{"compound": "Ru₂HgSi", "space_group": "P4/mmm", "system": "+2.4% uniaxial strain along [110]", "method": "PBE", "N(E) within ~0.2 eV of E_F [states/eV per atom]": 1.075, "average electron speed at the Fermi level [10⁵ m/s]": 3.090}
{"compound": "KTiS₂", "space_group": "R-3m", "method": "WC", "N(E) within ~0.2 eV of E_F [states/eV per atom]": 0.499, "average electron speed at the Fermi level [10⁵ m/s]": 2.051, "spin polarization near the Fermi level [%]": 47.95, "maximum local spin moment [Bohr magnetons]": 0.616}
{"compound": "NbP", "space_group": "P-6m2", "system": "+1.5% biaxial strain in the (0001) plane, other dimensions held", "method": "WC", "N(E) within ~0.2 eV of E_F [states/eV per atom]": 0.278, "average electron speed at the Fermi level [10⁵ m/s]": 3.155}
{"compound": "FePd₃Cu₃Al", "space_group": "P-4m2", "method": "PBE", "N(E) within ~0.2 eV of E_F [states/eV per atom]": 0.593, "spin polarization near the Fermi level [%]": -60.15, "maximum local spin moment [Bohr magnetons]": 3.135}
{"compound": "NiPS₃", "space_group": "C2/m", "system": "+3.6% uniaxial strain along [010]", "measured": "unstrained NiPS3 (monoclinic layered honeycomb, C2/m): ordered moment = 1.05 μB (for Ni, quoted from earlier experiment)", "method": "LDA", "remark": "not the ground state", "N(E) within ~0.2 eV of E_F [states/eV per atom]": 0.642, "maximum local spin moment [Bohr magnetons]": 0.000}
{"compound": "TiSn₂C₃", "space_group": "P3m1", "method": "PBE", "N(E) within ~0.2 eV of E_F [states/eV per atom]": 0.503}
{"compound": "RuPdTiSi₆", "space_group": "P3m1", "method": "LDA", "N(E) within ~0.2 eV of E_F [states/eV per atom]": 0.464}
{"compound": "ZrTe₂", "space_group": "P-3m1", "method": "LDA", "N(E) within ~0.2 eV of E_F [states/eV per atom]": 0.344, "average electron speed at the Fermi level [10⁵ m/s]": 5.430}
{"compound": "InGa2Bi3", "space_group": "P3m1", "system": "+1.6% biaxial strain in the (0001) plane, other dimensions held", "method": "PBE", "N(E) within ~0.2 eV of E_F [states/eV per atom]": 0.138, "ΔE vs. the undeformed cell [meV/atom]": 4.202, "average of the two in-plane principal stresses (tension taken as positive) [GPa]": 1.209}
{"compound": "CoPt2NiSi4", "space_group": "Pm", "system": "-2% biaxial strain in the (010) plane", "method": "rev-vdW-DF2", "remark": "doubtful: the average over energy may be far from the value at the Fermi level itself, and can even change the other way", "N(E) within ~0.2 eV of E_F [states/eV per atom]": 0.297}
{"compound": "NbWO₅", "space_group": "I4mm", "system": "at 6 GPa", "method": "PBE", "N(E) within ~0.2 eV of E_F [states/eV per atom]": 0.263}
{"compound": "MoReTe₄", "space_group": "P-6m2", "method": "LDA", "N(E) within ~0.2 eV of E_F [states/eV per atom]": 0.657, "maximum local spin moment [Bohr magnetons]": 0.001}
{"compound": "Hf₅C₂N₃", "space_group": "I4/mmm", "system": "-2.4% uniaxial strain along [001]", "method": "LDA", "N(E) within ~0.2 eV of E_F [states/eV per atom]": 0.228}
{"compound": "CoNiCu₂", "space_group": "P3m1", "method": "LDA", "N(E) within ~0.2 eV of E_F [states/eV per atom]": 0.949, "average electron speed at the Fermi level [10⁵ m/s]": 3.107, "spin polarization near the Fermi level [%]": -64.23, "maximum local spin moment [Bohr magnetons]": 1.695}
{"compound": "CdSbSnBr", "space_group": "Pmmn", "method": "PBEsol", "N(E) within ~0.2 eV of E_F [states/eV per atom]": 0.266}
{"compound": "Ti₃Ru₂Al₃", "space_group": "Pmm2", "system": "+1.6% uniaxial strain along [100]", "method": "r2SCAN", "N(E) within ~0.2 eV of E_F [states/eV per atom]": 0.590, "spin polarization near the Fermi level [%]": 2.68, "maximum local spin moment [Bohr magnetons]": 0.831}
{"compound": "ScInP₂", "space_group": "P4/mmm", "method": "rVV10", "N(E) within ~0.2 eV of E_F [states/eV per atom]": 0.350, "average electron speed at the Fermi level [10⁵ m/s]": 5.324}
{"compound": "LaPt₅", "space_group": "P6/mmm", "system": "-1.6% uniaxial strain along [1-100]", "method": "PBEsol", "remark": "doubtful", "N(E) within ~0.2 eV of E_F [states/eV per atom]": 0.709}
{"compound": "InAs2AlN4", "space_group": "P3m1", "method": "PBEsol+SOC", "N(E) within ~0.2 eV of E_F [states/eV per atom]": 0.118}
{"compound": "CoFeCTe", "space_group": "Pmn2₁", "method": "PBE", "N(E) within ~0.2 eV of E_F [states/eV per atom]": 0.567}
{"compound": "L10 FePd", "space_group": "P4/mmm", "measured": "ordered moment = 3.01 μB (for Fe, extrapolated from room temperature to 0 K, by neutron diffraction)", "method": "PBEsol", "N(E) within ~0.2 eV of E_F [states/eV per atom]": 0.636, "average electron speed at the Fermi level [10⁵ m/s]": 4.728, "spin polarization near the Fermi level [%]": -57.43, "maximum local spin moment [Bohr magnetons]": 2.890}
{"compound": "Hf₂Zr₂C₃N", "space_group": "R-3m", "system": "+1% biaxial strain in the (0001) plane, other dimensions held", "method": "PBEsol", "N(E) within ~0.2 eV of E_F [states/eV per atom]": 0.155, "ΔE vs. the undeformed cell [meV/atom]": 4.504, "average of the two in-plane principal stresses (tension taken as positive) [GPa]": 5.951}
{"compound": "VMo₂Si₆", "space_group": "Fmmm", "method": "TPSS", "N(E) within ~0.2 eV of E_F [states/eV per atom]": 0.349}
{"compound": "MnTe", "space_group": "P6₃/mmc", "system": "+1.5% biaxial strain in the (11-20) plane, other dimensions held", "method": "PBEsol", "remark": "doubtful", "N(E) within ~0.2 eV of E_F [states/eV per atom]": 0.333}